| compound | symmetry | system | functional | remark | theoretical largest energy gap near the Fermi level [eV] | theoretical energy gap between occupied and unoccupied states [eV] | experimental value |
|---|---|---|---|---|---|---|---|
| Si₃H | - | 2D sheet | DFT-HSE06 | - | 1.533 | 1.533 | - |
| LiBaP | P31m | selenium on the phosphorus site (Se_P) (next to 3 Ba and 6 Li), 1 in 9 | r²SCAN+rVV10 | - | 1.041 | 0.000 | - |
| Ga₃Al₂As₄Sb | Imm2 | neutral gallium on the aluminum site (Ga_Al) (next to 2 As and 2 Sb), 30-atom cell | HSE06@PBE | - | 0.920 | 0.920 | - |
| MgCd₃Zn₂O₆ | P3m1 | copper on the zinc site (Cu_Zn) (site 2 of 2), 16.7% Cu | PBE0 | doubtful | 1.125 | 1.125 | - |
| RbKBrI | R3m | neutral Rb-on-K antisite, 28-atom cell | DFT-PBEsol | - | 4.075 | 4.075 | - |
| wolframite InTaO₄ | - | neutral oxygen monovacancy (V_O) (next to 1 In and 2 Ta), 24-atom cell | r²SCAN+rVV10 | - | 2.548 | 2.548 | - |
| MgI2 | - | sheet | DFT-PBEsol | - | 3.606 | 3.606 | - |
| H₂CdO₂ | - | 2D sheet | RPBE | - | 2.665 | 2.665 | - |
| HfZrSi2O8 | I-4m2 | neutral Si vacancy (site 1 of 2), 36-atom cell | DFT-PBE | - | 3.714 | 0.000 | - |
| Ga₃PO₇ | R3m | neutral lithium interstitial (Liᵢ), 33-atom cell | SCAN | - | 4.258 | 0.000 | - |
| pyrochlore Y2Hf2O7 | Fd-3m | - | DFT-PBE | - | 3.318 | 3.318 | - |
| MgZnO2 | R-3m | - | HSE06@PBE | - | 4.174 | 4.174 | MgZnO2 (alloy, P63mc): band gap = 4.5 eV (film) |